Al2PBi (P3m1), biaxial ε_∥ = +0.8%, (11-20) plane
functional: PBEsol
atomic volume: 26.0 Å³ per atom

hcp Cu (P63/mmc)
functional: r2SCAN+rVV10
atomic volume: 11.4 Å³ per atom
experiment: Cu (Fm-3m): volume = 11.81 Å³/atom (diffraction)

CuBiS2 (Pnma), +2.4% biaxial strain in the (001) plane
functional: PBE
atomic volume: 22.9 Å³ per atom
experiment: unstrained CuBiS2 (Pnma): volume = 21.81 Å³/atom (diffraction)

GaAlB2N4 (Cm), -3% [001] uniaxial strain
functional: MACE-MPA-0 (machine-learned potential)
atomic volume: 8.3 Å³ per atom

W3Mo5N8 (P3m1), +0.8% [0001] uniaxial strain
functional: PET-OMat-S (machine-learned potential)
atomic volume: 10.2 Å³ per atom

CdGeO2Cl2 (Pmm2)
functional: PBE+D3(BJ)
atomic volume: 17.5 Å³ per atom

PbGeAs2 (R3m)
functional: r2SCAN+rVV10
atomic volume: 30.3 Å³ per atom

PdPt3Si4 (Pm)
functional: PET-OMat-S (machine-learned potential)
atomic volume: 15.3 Å³ per atom